marcasite FeS2 (Pnnm), +2.4% uniaxial strain along [010] | GW (G0W0 from PBE) | calculated band gap: 0.78 eV
C$_{20}$H$_{14}$F$_{4}$O$_{4}$ (P-1), at 0.5 gigapascals | CHGNet 0.3.0+D3(BJ) (machine-learned potential) | cell volume per atom: 9.4 A^3/atom; vs measured: C20H14F4O4 (P-1) at ambient pressure: volume = 10.13 Å³/atom (203 K, diffraction)
TlRbLa2O4 (P-6m2, hexagonal) | OFR2 (remark: doubtful) | direction-averaged hole mass m$_{h}$ (harmonic mean): 1.893 m_0
Pd2CuSn (P4/mmm), at 2 GPa | PBEsol | DOS near E$_{F}$ (about ±0.2 eV): 0.382 states/eV per atom | mean magnitude of the group velocity on the Fermi surface: 7.058 10⁵ m/s
Fe$_{6}$InSb (P4/mmm) | HSE12s | total magnetic moment per atom: 2.25 μ_B/atom
Y$_{3}$Sc$_{3}$AsTe$_{5}$ (Cm) | HSE06 | ΔH$_{f}$: -1.48 eV atom⁻¹
C4H6N4O3S2 (P-1), at 3 GPa | HSE06+D3 | calculated lowest direct bandgap: 4.399 eV
Hf$_{5}$Bi$_{4}$ (I4/m) | BEEF-vdW | ΔH$_{f}$: -0.10 eV atom⁻¹